First-principles data

| Compound | Space group | Case | Theory | Remark | Result | observed |
|---|---|---|---|---|---|---|
| Pb$_6$CdTe$_7$ | I4/mmm, No. 139 | - | HISS+SOC | - | calculated smallest direct gap 0.383 eV | - |
| ZnSiPSb | Cc | +1.5% biaxial strain in the (001) plane, other dimensions held | DFT-PBEsol | - | energy relative to the unstrained cell 4.905 meV/atom; mean in-plane stress, positive in tension 2.256 GPa | - |
| Zr$_2$VMo$_2$ | R$\bar{3}$m, No. 166 | on the lattice of Ti2VMo2 | HISS | - | density of states within about 0.2 eV of the Fermi level 0.737 states/eV per atom | - |
| BaCuAgSnS3Se | P1 | - | SOGGA | - | mean electron mass 0.31 electron masses | - |
| CoMn7 | Fm-3m | on the lattice of CoNi7 | HSE12 | doubtful; without LO-TO splitting | top optical phonon 405 cm⁻¹ | - |
| cubic BAs | F-43m | - | DFT (r2SCAN) | - | mean lattice thermal conductivity at 300 K 1393 W/(m K); mean lattice thermal conductivity at 300 K with a single isotope of each element 1634 W/(m K) | thermal conductivity = 1160 W/(m K) (295 K, time-domain thermoreflectance) |
| In3ScAl2Sb6 | Pmm2 | - | HISS | - | mean electron mass 0.34 electron masses | - |
| ZnGeO3 | Amm2 | - | HLE17 | - | calculated band gap 2.65 eV | - |